Calculated properties

Sr$_{2}$Sn(OH)$_{8}$ [P2$_{1}$/c] by an estimate of Ce³⁺'s light (r2SCAN+U ΔSCF and a learned potential's force constants) -> estimated Stokes shift of Ce³⁺ 0.28 eV, estimated width of each of Ce³⁺'s two emission bands at 300 K 221 meV
olivine-type NaGdGeO$_{4}$ by an estimate of Ce³⁺'s light (PBEsol ΔSCF and a learned potential's force constants) -> estimated Stokes shift of Ce³⁺ 0.45 eV, estimated width of each of Ce³⁺'s two emission bands at 300 K 298 meV